Computed values

r2SCAN run on NbMoTe4, sheet (remark: doubtful: it includes the strain energy of another functional's geometry) finished: formation energy = -0.38 eV atom⁻¹
PBE+D3(BJ) run on SrCa3O4 (C2/m) (remark: doubtful: it includes the strain energy of another functional's geometry) finished: formation energy = -3.00 eV atom⁻¹
LDA run on gallium nitride (GaN), 2D slab finished: ionization potential (IP) = 5.63 eV
PBEsol run on Sr2RuPbO6 (I4/m, tetragonal) finished: largest single-site spin moment (m_max) = 1.629 μ_B
r²SCAN+rVV10 run on Sc2InAlGaN5 (Cm, monoclinic), (001)-plane biaxial strain: +3% finished: electron effective mass m* = 0.58 m_0
PBE+D3(BJ) run on WZrS4 (P-6m2, hexagonal), at the lattice parameters of WMoS4 finished: nearest-neighbor distance averaged over all atoms = 2.443 Å, average distance from the Zr site to its 6 nearest neighbors = 2.482 Å
GFN1-xTB (tight binding) run on zincblende Si0.5Ge0.5 (F-43m, cubic) finished: bulk modulus B = 76 GPa
PBE run on ZrV3N4 (Cmmm) (remark: not the ground state; doubtful) finished: density = 6.412 g/cc, nearest-neighbor distance averaged over all atoms = 2.101 Å, lattice constant a = 5.999 Å, b-axis lattice constant = 8.561 Å, length of lattice vector c = 3.026 Å, average distance from the V site to its 6 nearest neighbors = 2.113 Å
PBEsol run on ordered Hg0.2Zn0.8S (R3m, rhombohedral), shear strain of +2.4% between the [0001] and [11-20] directions finished: hole effective mass (harmonic mean over directions) = 0.439 m_0, strain energy E_s = 0.928 meV/atom, shear stress τ = 0.613 GPa
optB88-vdW run on InBN2 (P3m1, trigonal) (remark: without LO-TO splitting) finished: highest Γ-point phonon frequency = 1112 cm⁻¹
SCAN run on PdCoSn2 (Pnnm, orthorhombic) finished: density of electronic states g(E) within roughly 0.2 eV on either side of the Fermi level = 0.498 states/eV per atom
PET-OMat-S (machine-learned potential) run on CdMg6Se3Te4 (R3m, rhombohedral) (remark: without LO-TO splitting) finished: highest Γ-point phonon frequency = 299 cm⁻¹
PBE run on NbVGa6 (C2/m, monoclinic) finished: density of electronic states g(E) within roughly 0.2 eV on either side of the Fermi level = 0.230 states/eV per atom
PBEsol run on KLaNbRuO6 (F-43m, cubic), under uniaxial strain of +1.5% in the [111] direction finished: lattice constant a = 7.904 Å, density = 6.295 g/cc, nearest-neighbor distance averaged over all atoms = 2.115 Å, minimum distance from Nb to its nearest neighbors = 1.960 Å, longest Nb bond length in the first coordination shell = 1.979 Å, average lateral strain = -0.398 %
PBE run on ZrTaN2 (P-6m2), -1.5% uniaxial strain along [11-20] (remark: without LO-TO splitting) finished: highest Γ-point phonon frequency = 642 cm⁻¹
PBEsol run on rock-salt ZnTe (Fm-3m), on the lattice of MnTe finished: nearest-neighbor distance averaged over all atoms = 2.802 Å, average distance from the Zn site to its 6 nearest neighbors = 2.802 Å
PBEsol run on stannite Cu2ZnGeSe4 (I-42m), +3% biaxial strain in the (001) plane finished: volume per atom = 21.9 Å³ per atom [experimental value: unstrained Cu2ZnGeSe4 (I-42m): volume 21.73 Å³/atom (diffraction)]
PBE run on WMoN (I41md, tetragonal), under uniaxial strain of +1% in the [110] direction finished: theoretical E_g = 0.00 eV
PBE run on Zr6Ni16Ga6Ge (Fm-3m, cubic) finished: net spin moment = 0.00 μB/atom
PBE run on Mg2Sn2STe3 (Pmmm, orthorhombic), (001)-plane biaxial strain: +4.5% finished: density of electronic states g(E) within roughly 0.2 eV on either side of the Fermi level = 0.090 states/eV per atom
PBEsol run on ordered Ta0.5Nb0.5C (P-6, hexagonal), at the lattice parameters of TaNbN2 finished: density of electronic states g(E) within roughly 0.4 eV on either side of the Fermi level = 0.571 states/eV per atom
PBE+U run on Ca2YMn3O8 (P4/mmm, tetragonal) finished: formation energy = -2.70 eV atom⁻¹
PBEsol run on V4CrN5 (I4/m, tetragonal) finished: density of electronic states g(E) within roughly 0.2 eV on either side of the Fermi level = 0.752 states/eV per atom, near-E_F spin polarization = -15.10 %, largest single-site spin moment (m_max) = 1.800 μ_B
PBEsol run on NbTa (Pm-3m) finished: bulk modulus B = 196 GPa
SevenNet-l3i5 (machine-learned potential) run on Ca3CrN3 (P63/m, hexagonal), at 5 GPa finished: volume per atom = 15.6 Å³ per atom [experimental value: Ca3CrN3 (Cmcm) at ambient pressure: volume 15.72 Å³/atom (diffraction)]
PBE run on Ga4PAsSb2 (P1), P1 order with 54% unlike pairs finished: E_rel (reference: Cm ordering, 46% unlike pairs) = -20.99 meV/atom
r2SCAN run on HfNbN2 (C2/m, monoclinic), atomic ordering with R-3m symmetry finished: theoretical E_g = 0.00 eV
PBE run on Ti2IrNiSi2 (P21/m, monoclinic), under uniaxial strain of +1.5% in the [001] direction finished: lattice constant a = 6.213 Å, b-axis lattice constant = 3.731 Å, length of lattice vector c = 7.270 Å, density = 7.938 g/cc, nearest-neighbor distance averaged over all atoms = 2.441 Å, minimum distance from Si to its nearest neighbors = 2.310 Å
PET-OMat-S (machine-learned potential) run on TiGe2 (I4/mmm) finished: formation energy = -0.27 eV atom⁻¹
PET-OMAD-S (machine-learned potential) run on TiTaMo2 (P4/mmm, tetragonal) finished: G_VRH = 32.36 GPa, polycrystalline Young's modulus (Hill) = 91.68 GPa, elastic stiffness constant C11 = 258.2 GPa, elastic stiffness constant C12 = 146.0 GPa, elastic stiffness constant C13 = 146.5 GPa, elastic stiffness constant C33 = 256.0 GPa
PBE run on C15 LuFe2, ferromagnetically ordered finished: lattice constant a = 7.147 Å, density = 10.43 g/cc, nearest-neighbor distance averaged over all atoms = 2.672 Å [experimental value: LuFe2 (Fd-3m): a = 7.217 Å]
PET-OMAD-S (machine-learned potential) run on indium monosulfide (InS) (C2/m, monoclinic) (remark: doubtful: it includes the strain energy of another functional's geometry) finished: energy relative to the P-6m2 phase = 0.61 meV/atom